Simulation summary

Crystal & Space group & System & measured & Method & Remark & Highest-frequency Γ mode without LO–TO splitting [1/cm] \\
\hline
HfNiBi & No. 216 & biaxially strained by -1.5% in the (110) plane & - & SevenNet-0 (machine-learned potential) & without LO-TO splitting & 176 \\
ilmenite-type LiNbO$_{3}$ & No. 148 & - & highest zone-centre phonon = 738 cm⁻¹ (powder, Raman scattering) & r2SCAN+D3(BJ)-ATM & without LO-TO splitting & 792 \\
Y3TaS7 & Cmcm & - & - & r2SCAN meta-GGA & without LO-TO splitting & 475 \\
B$_{2}$S$_{3}$ & No. 36 & - & - & r2SCAN meta-GGA & without LO-TO splitting & 719 \\